{"compound": "CuGa3Hf3", "space_group": "C2/m, #12", "system": "Ta_Hf (9-fold site), 16.7% Ta substitution", "method": "DFT (r2SCAN)", "a-axis length [Å]": 9.975, "b-axis lattice constant [Å]": 3.900, "c [Å]": 12.98, "mean distance between the dopant and its 9 nearest neighbours [Å]": 2.821, "change in cell volume per atom [%]": -1.942}
{"compound": "C2NY6", "space_group": "C2/m, #12", "system": "(0 1 0) surface plane, 3.5 Å thick film", "method": "r2SCAN+SOC", "remark": "doubtful: it includes the strain energy of another functional's geometry", "surface energy σ [J/m2]": 1.15}
{"compound": "Mo2Ta3", "space_group": "R-3m, #166", "system": "neutral V_Mo, Ta-rich case, periodic cell with 35 atoms", "method": "r2SCAN-L", "remark": "doubtful: it includes the strain energy of another functional's geometry", "formation energy E_f [eV]": 2.87}
{"compound": "NbPt3", "space_group": "I4/mmm, #139", "system": "neutral B_i, simulation box of 36 atoms", "method": "DFT-PBEsol", "D(E) averaged from about 0.4 eV below to about 0.4 eV above EF [states/eV per atom]": 0.562}
{"compound": "Ir5Rh4", "space_group": "I4/mmm", "method": "PET-MAD-S 1.6 (machine-learned potential)", "elastic constant C44 [GPa]": 204.9, "Poisson's ratio (Voigt–Reuss–Hill average)": 0.236, "longitudinal wave velocity of the polycrystalline aggregate [km/s]": 5.314, "polycrystalline transverse sound velocity [km/s]": 3.122, "Debye temperature from elastic constants [K]": 427.3}
{"compound": "Y4PdNi", "space_group": "C2/c", "method": "r2SCAN+rVV10", "D(E) averaged from about 0.4 eV below to about 0.4 eV above EF [states/eV per atom]": 1.094}
{"compound": "As4GeRh10", "space_group": "C2/m, #12", "system": "Co_Rh (site 4 of 5), 1-in-30 replacement", "method": "DFT (r2SCAN)", "a-axis length [Å]": 6.961, "b-axis lattice constant [Å]": 4.018, "c [Å]": 16.57, "mean distance between the dopant and its 4 nearest neighbours [Å]": 2.411, "change in cell volume per atom [%]": -0.488}
{"compound": "Ga2PSb", "space_group": "P3m1", "method": "DFT (r2SCAN)", "theoretical energy band gap [eV]": 0.00}
{"compound": "Ni3Si8Ti", "space_group": "C2/m, #12", "system": "Al_Si (site 2 of 4), 1-in-24 replacement", "method": "r2SCAN+SOC", "D(E) averaged from about 0.4 eV below to about 0.4 eV above EF [states/eV per atom]": 0.325}
{"compound": "omega-Ti", "system": "Re_Ti (11-fold site), 1-in-36 replacement", "method": "r2SCAN+rVV10+SOC", "substitution energy [eV]": -0.20}
{"compound": "CaF6In", "space_group": "Fm-3m, #225", "system": "(0 0 1) surface plane, 12.9 Å thick film", "method": "DFT-PBEsol", "E_vac − EF [eV]": 9.63}
{"compound": "In2IrMg4Ni", "space_group": "P-6m2, #187", "system": "Cd_Mg (next to 3 In, 3 Ir, 4 Mg and 1 Ni), 1-in-16 replacement", "method": "DFT (r2SCAN)", "substitution energy [eV]": 0.24}
{"compound": "AsBiCa2O6", "space_group": "Cmc2_1, #36", "method": "DFT-PBEsol", "average volume per atom [A^3/atom]": 14.6, "observed": "volume = 14.75 Å³/atom (diffraction)"}
{"compound": "Ti2V5W5", "space_group": "P3m1, #156", "system": "neutral W_Ti (14-fold site), simulation box of 36 atoms", "method": "HISS", "D(E) averaged from about 0.4 eV below to about 0.4 eV above EF [states/eV per atom]": 0.773}
{"compound": "hP12-B2W", "space_group": "P6_3/mmc, #194", "system": "Bi_W, 1-in-16 replacement", "method": "DFT (LDA)", "remark": "doubtful: it includes the strain energy of another functional's geometry", "substitution energy [eV]": 7.64}
{"compound": "AuInPd2", "space_group": "P4/mmm, #123", "system": "Ni_Au, 1-in-8 replacement", "method": "DFT (r2SCAN)", "D(E) averaged from about 0.4 eV below to about 0.4 eV above EF [states/eV per atom]": 0.320}
{"compound": "tetragonal O4V2Zn", "method": "DFT (LDA)", "remark": "not the ground state", "D(E) averaged from about 0.4 eV below to about 0.4 eV above EF [states/eV per atom]": 0.750, "spin polarization P close to the Fermi level [%]": 49.82, "largest local magnetic moment (spin contribution) [Bohr magnetons]": 1.415, "observed": "ordered moment = 0.65 μB (for V, 1.8 K, neutron powder diffraction)"}
{"compound": "AuSiY", "space_group": "Pnma, #62", "system": "neutral H_i, simulation box of 24 atoms", "method": "WC", "D(E) averaged from about 0.4 eV below to about 0.4 eV above EF [states/eV per atom]": 0.408}
{"compound": "SrCuBi", "space_group": "P-6m2", "system": "Te substituting for Bi, 1 in 8", "method": "SG4", "substitution energy [eV]": -0.90}
{"compound": "BaSb", "space_group": "P-62m", "system": "neutral Ba vacancy (site 2 of 2), 36-atom cell, Ba-rich", "method": "DFT-PBEsol", "formation energy E_f [eV]": 3.98}
{"compound": "Mo4Cr", "space_group": "I4/m", "system": "neutral Mo vacancy, 25-atom cell, Mo-rich", "method": "r2SCAN+SOC", "remark": "doubtful: it includes the strain energy of another functional's geometry", "formation energy E_f [eV]": 3.04}
{"compound": "Cu5Ti", "space_group": "F-43m, #216", "system": "neutral V_Ti, simulation box of 24 atoms", "method": "WC", "remark": "doubtful: the average over energy may be far from the value at the Fermi level itself, and can even change the other way", "D(E) averaged from about 0.4 eV below to about 0.4 eV above EF [states/eV per atom]": 0.588}
{"compound": "Ag5Au2Cu", "space_group": "I4/mmm, #139", "method": "hybrid DFT (HSE06)", "D(E) averaged from about 0.4 eV below to about 0.4 eV above EF [states/eV per atom]": 0.240, "alloy formation enthalpy from the Pm-3m parent compounds AuCu3 and AuAg3 [meV atom⁻¹]": 30.68}
{"compound": "AlZnZr2", "system": "slab model of the (100) surface, film thickness ca. 11 Å, Miller indices {110} in the underlying tetragonal lattice, Ga substitution at the outermost Al positions", "method": "AM05", "D(E) averaged from about 0.2 eV below to about 0.2 eV above EF [states/eV per atom]": 0.978}
{"compound": "Al3CuNiPdZr3", "space_group": "P-6, #174", "method": "DFT (r2SCAN)", "formation energy from the elements [eV per atom]": -0.66}
{"compound": "UNi4Al", "space_group": "F-43m", "system": "Tl substituting for Al, 1 in 4", "method": "DFT-PBEsol", "substitution energy [eV]": 1.35}
{"compound": "La2Sb", "space_group": "Pnma", "system": "(001) surface, 10.5 Å film", "method": "DFT-PBEsol", "E_vac − EF [eV]": 2.84}
{"compound": "Al4CoNi4Ti", "space_group": "Cm, #8", "method": "SevenNet-l3i5 (machine-learned potential)", "frequency of the lowest Γ-point optical mode (negative values denote imaginary frequencies) [cm⁻¹]": 99.07}
{"compound": "Cr5BSi3", "space_group": "P63/mcm", "system": "Nb substituting for Cr (8-fold site), 1 in 20", "method": "DFT-PBEsol", "substitution energy [eV]": 0.75}
{"compound": "Se8TaTiZr2", "space_group": "C2/m, #12", "system": "neutral V_Se (site 3 of 4), supercell size: 24 atoms, reference: pure elements", "method": "DFT (r2SCAN)", "remark": "doubtful: it includes the strain energy of another functional's geometry", "formation energy E_f [eV]": 2.67}
{"compound": "ordered ScAs0.25Sb0.75", "space_group": "Cmmm, #65", "system": "Sn_Sb (site 2 of 2), 1-in-12 replacement", "method": "r2SCAN+D3(BJ)", "remark": "doubtful: it includes the strain energy of another functional's geometry", "substitution energy [eV]": 1.33}
{"compound": "AuCa5Zn4", "space_group": "P4/mmm, #123", "method": "PBEsol+SOC", "incompressibility [GPa]": 40}